DFT results

According to r2SCAN, CaGeIrO6 (P-31c) has an in-plane electron effective mass m*_ab of 1.5 mₑ and an electron effective mass along c of 6.8 mₑ. According to HSE06, hollandite TiO₂ (I4/m) has a calculated smallest direct gap of 4.25 eV and a calculated band gap including spin-orbit coupling of 4.21 eV. When TiO2 (anatase, I41/amd) is measured, the smallest direct gap is 3.98 eV (experiment quoted from earlier work). When TiO2 (phase not stated) is measured, the band gap is 3.2 eV (pure).